First-principles data

1. PdNi2 [Immm], -1% biaxial strain in the (010) plane: DFT (PBEsol) N(E) within ~0.2 eV of E_F 1.616 states/eV per atom, spin polarization near the Fermi level -79.99 %, maximum local spin moment 0.704 μ_B, E(ε) − E(0) 1.529 meV atom⁻¹, mean in-plane stress σ_∥ (positive = tensile) -2.148 GPa
2. B1 hafnium(III) nitride: DFT (PBEsol) N(E) within ~0.2 eV of E_F 0.302 states/eV per atom, average Fermi velocity 11.01 10⁵ m/s, G_H 167.0 GPa, E_VRH 421.0 GPa, C11 650.5 GPa, C12 114.1 GPa [measured: shear modulus 202 GPa (cubic), Young's modulus 530 GPa (fcc), C11 679 GPa (295 K, neutron scattering), C12 119 GPa (rock salt)]
3. rhombohedral Sn2O3H2 [R-3]: r2SCAN+D3(BJ) (remark: doubtful: the cells may differ in a second way, such as a distortion that only some of them made, so their differences needn't come from the stated change) effective mass of electrons 0.34 m₀
4. TiTaC2 [R-3m], +3.6% shear strain between [11-20] and [0001]: DFT (PBEsol) N(E) within ~0.2 eV of E_F 0.296 states/eV per atom, average Fermi velocity 6.718 10⁵ m/s, E(ε) − E(0) 9.840 meV atom⁻¹, shear stress τ 8.613 GPa
5. orthorhombic H2HgSnO4 [Pmc2_1], (001)-plane biaxial strain: +2%, cell clamped out of plane: DFT (PBEsol) E(ε) − E(0) 5.422 meV atom⁻¹, mean in-plane stress σ_∥ (positive = tensile) 4.290 GPa
6. triclinic Sc2InGaO6 [P1], P1 ordering, 50% unlike pairs: DFT (PBE) density 4.945 g/cm^3, mean distance to the closest neighbouring atom 1.995 Å, unit cell dimension a 5.987 Å, b-axis length 6.414 Å, c-axis length 7.315 Å
7. rhombohedral Co3IrSi4 [R3]: SevenNet-l3i5 (machine-learned potential) E_f -0.61 eV per atom
8. orthorhombic Zr2CuAuIn [Cmmm]: AM05 volume 18.8 Å3/atom